Q: What does HSE give for scheelite WSrO$_4$?
A: The calculated E$_g$ is 6.06 eV.

Q: What does r2SCAN+rVV10 give for tetragonal Pd$_5$Hf$_3$Na in #129?
A: The calculated E$_g$ is 0.00 eV.

Task: estimate the r²SCAN result for monoclinic AuAgS$_2$ in #14.
Answer: calculated E$_g$ 0.05 eV

Q: What does r2SCAN+rVV10 give for orthorhombic MoO$_3$ in #46?
A: The calculated E$_g$ is 2.33 eV.
In the lab, MoO3 (Pnma) shows a band gap of 2.8 eV (powder, diffuse reflectance).

Task: estimate the HSE result for tetragonal WLi$_2$O$_4$ in #122.
Answer: calculated E$_g$ 6.53 eV
In experiments on WLi2O4 (R-3), the optical gap is 3.5 eV (indirect-transition Tauc fit, Kubelka-Munk Tauc plot).

Q: What does HSE give for SbOCl in P4/nmm?
A: The calculated E$_g$ is 2.69 eV.

Task: estimate the HSE result for tetragonal CdThAs$_2$O$_8$ in #119.
Answer: calculated E$_g$ 5.14 eV

Q: What does r2SCAN+rVV10 give for BaY2IrPt in Pmmn, no. 59?
A: The calculated E$_g$ is 0.00 eV.